When unstrained SnO (P4/nmm) is measured, the volume is 17.48 Å³/atom (diffraction).
Q: What does PBE+D3(BJ) give for SnO (tin monoxide) (Pmn2_1) (-2% uniaxial strain along [001])?
A: The atomic volume is 18.5 Å^3/atom.

Task: estimate the GFN1-xTB (tight binding) result for HfGeSi4N8 (Pm).
Answer: atomic volume 12.0 Å^3/atom